Crystal  Symmetry  lab value  Theory  Volume [Å³ per atom]
Gd₃Mg₃CuIn₂  P6̄2m, hexagonal  -  r2SCAN  24.6
Cu₂FeTi₃S₈  R3̄m, rhombohedral  -  r2SCAN  17.7
Y₄Pd₁₅Sb  P4/mmm, tetragonal  -  r2SCAN  17.0
Zr₃Co₂Ga₃  Cmcm, orthorhombic  -  r2SCAN  16.7
CsLuS₂  P6₃/mmc, hexagonal  -  r2SCAN+rVV10  27.2
Cs₆UO₆  R3̄, rhombohedral  -  r2SCAN+rVV10  24.2
UAsS  P4/nmm, tetragonal  volume 20.41 Å³/atom (diffraction)  r2SCAN  21.4
Tm2Cu2In  P4/mbm  -  r2SCAN  20.0
Y₂Mg₃Pd₂  C2/m, monoclinic  -  r2SCAN  22.3
CuFe₂Ti₃(PO₄)₆  P1, triclinic  -  r2SCAN+U  12.2
Sr₂ZrGeS₅  Cmc2₁, orthorhombic  -  r2SCAN  24.6
RhPd₆Pt₁₂  R3̄, rhombohedral  -  r2SCAN  15.1
RaCm2F8  C2/m  -  r2SCAN  15.7
C₉H₄BrN₃S₂  P2₁/c, monoclinic  volume 13.59 Å³/atom (293 K, diffraction)  r2SCAN+rVV10  12.8
Ti2Ni2InSb  I-42d  -  r2SCAN  17.1
YSc₄S₅  Immm, orthorhombic  -  r2SCAN  18.4
CoNi14Al  Amm2  -  r2SCAN  10.7
CrV₂O₇  Pa3̄, cubic  -  r2SCAN+U  14.9
Ti₂AlSb₃  P4̄m2, tetragonal  -  r2SCAN  20.4
Y₂NiRh  Amm2, orthorhombic  -  r2SCAN  20.6
Y2IrGe  P21/m  -  r2SCAN  22.4
CaAu₈Ga₄  I4/mmm, tetragonal  -  r2SCAN  18.0
Ca₄Pt₃Bi₈  P4̄m2, tetragonal  -  r2SCAN+rVV10  27.1
V₅CoPt₄  P4/mmm, tetragonal  -  r2SCAN  13.8
Rb₂Au₂PaTe₄  C2/m, monoclinic  -  r2SCAN+rVV10  34.4
Y₄P₃Se  I4/mmm, tetragonal  -  r2SCAN  23.1
TaMoCo  Ima2  -  r2SCAN  14.6
Na₂PuCuSb₂  Pmc2₁, orthorhombic  -  r2SCAN+rVV10  24.9
Ti₄Ir₂In₅  P2/m, monoclinic  -  r2SCAN  18.9
Pd₄Au₃Ga₂  C2/m, monoclinic  -  r2SCAN  15.8
Pd₇Sb₃  C2/m, monoclinic  -  r2SCAN  17.1
In(NH₃)₂F₃  C2/m, monoclinic  -  r2SCAN+rVV10  9.2